First-principles data

[DFT-r2SCAN] In2GaAlO6 (space group Pm): mean atomic volume = 11.2 Å^3/atom
[DFT-r2SCAN] Pb3 Pd5 Rb1 (space group P4/mmm), (001) slab, another termination: surface formation energy = 0.47 J m⁻²
[r²SCAN+rVV10] Cl2 S2 Zr1 (space group P-1), (001) slab: VBM depth below vacuum (semi-local functional) = 6.36 eV, semilocal EA = 4.66 eV
[DFT-r2SCAN] Ba1 Ca1 H6 Li2 (space group I-42m): formation energy from the elements = -0.57 eV atom⁻¹
[DFT-r2SCAN] Ti6Ge5 (space group Ibam), (100) surface: Ead (intact H2, r2SCAN) = -0.39 eV
[our DFT code (r²SCAN)] cubic-phase BN containing 10^18.78 Be atoms/cm³ after growth at 900 °C with anion share 1 (remark: an upper limit): log10(compensating charge concentration [cm^-3]) = 12
[DFT-r2SCAN] Al4 Ba1 N1 Na1 O6 (space group P31c): total magnetic moment per atom = 0.00 μ_B/atom
[G₀W₀@r²SCAN] Cl2 Cs2 F2 Pd1 (space group Cmmm): theoretical G₀W₀ gap = 4.86 eV
[VASP (PBE)] fluorine on the (111) silicon face of zinc-blende SiC: grafting energy = -1.13 eV per site, ionization energy = 8.45 eV
[DFT-r2SCAN] D022 Pd3Tl, H(i): binding energy of a single interstitial H atom = -0.13 eV, relaxation volume of one H interstitial = 3.5 Å^3, ΔM_tot of the cell on adding one H atom = 0.00 μB
[r²SCAN+rVV10] Ga2 Ge1 Mg1 O6 (space group R3): electron density-of-states effective mass = 0.30 mₑ, lightest principal electron mass = 0.31 mₑ, maximum directional electron effective mass = 0.31 mₑ, CB to CB+1 separation ΔE at the CBM k-point = 3.83 eV, hole DOS mass = 7.95 mₑ, hole effective mass in the lightest direction = 2.56 mₑ
[Quantum ESPRESSO (PBE, unrelaxed)] ScRh (B2) at Rh richness 1: percentage of {100} facets = 1.18 %, percentage of dominant facets = 93.1 %, avg. workfunction = 4.20 eV
[DFT-r2SCAN] ZnBe2S3 (space group Imm2): G-modulus = 56 GPa, elastic modulus (E) = 138 GPa
[r²SCAN+rVV10] K1 Mg1 P1 (space group P4/nmm): mean atomic volume = 24.6 Å^3/atom
[DFT-r2SCAN] Co3 La1 (space group R-3m): formation energy from the elements = 0.24 eV atom⁻¹
[an optimally tuned hybrid (PBE-based)] Li2SiO3 (dilithium metasilicate) (space group Cmc21): theoretical energy difference ΔEg between the smallest direct and fundamental band gaps using the optimally tuned (OT) hybrid = 0.34 eV, tuned fraction of short-range exact exchange = 38.1 %, position variance ⟨r²⟩ − ⟨r⟩² of the tuning Wannier function = 1.08 Å²
[VASP (PBEsol, Makov-Payne)] Sn in Al44Ga4N48: depth of the thermodynamic transition level ε(+/−) = 0.533 eV, effective electron correlation energy U = -0.217 eV
[DFT-r2SCAN] fluorite-type thulium dihydride: mean atomic volume = 10.8 Å^3/atom [observed: volume 10.99 Å³/atom (diffraction)]
[DFT-PBE] Y2Hf4W9Re3 (space group C2/m): mass per unit volume = 15.35 g/cm^3, energy relative to competing phases = 19 meV/atom, cohesive energy = 7.54 eV atom⁻¹, DOS(EF) = 0.49 per eV per atom
[DFT-r2SCAN] Cl1 N1 O6 (space group C2/c): total magnetic moment per atom = 0.00 μ_B/atom
[DFT-PBE] PtCd (space group P4/mmm), (110) surface: surface formation energy = 1.09 J m⁻²
[PBE surface energies in the Wulff construction] Ir3Nb (L12) at Nb richness 0.46: percentage of {100} facets = 16.1 %, percentage of dominant facets = 58.2 %
[DFT-r2SCAN] Ca2IrBe (space group P-3m1): mass per unit volume = 5.19 g/cm^3, cohesive energy = 4.10 eV atom⁻¹, DOS(EF) = 0.55 per eV per atom
[r²SCAN+rVV10] PbCuI3 (space group P3m1): theoretical bandgap = 1.36 eV
[DFT-r2SCAN] olivine-type LiScSiO4: total magnetic moment per atom = 0.00 μ_B/atom
[DFT-r2SCAN] Al8 As9 Zn1 (space group P3m1): formation energy from the elements = -0.55 eV atom⁻¹
[DFT-r2SCAN] Be1 N4 Si2 Sr1 (space group P-62c): high-frequency dielectric constant ε∞ (r2SCAN) = 4.08
[r²SCAN+rVV10] CsSn2Br4Cl (space group I4/mcm): formation energy from the elements = -1.25 eV atom⁻¹
[DFT-PBE] Ge1 Mn1 Th1 (space group P4/nmm): total magnetic moment per atom = 0.00 μ_B/atom
[DFT-r2SCAN] Na1 Pd2 Sr2 (space group Immm), (011) slab: surface formation energy = 0.49 J m⁻²
[DFT-r2SCAN] Ge2 Hf1 Zr1 (space group P21/c): mass per unit volume = 9.33 g/cm^3, energy relative to competing phases = 14 meV/atom, cohesive energy = 5.75 eV atom⁻¹, DOS(EF) = 0.16 per eV per atom
[DFT-r2SCAN] La1 Ni1 P1 (space group P63/mmc): mass per unit volume = 6.61 g/cm^3, energy relative to competing phases = -56 meV/atom, cohesive energy = 5.27 eV atom⁻¹, DOS(EF) = 0.37 per eV per atom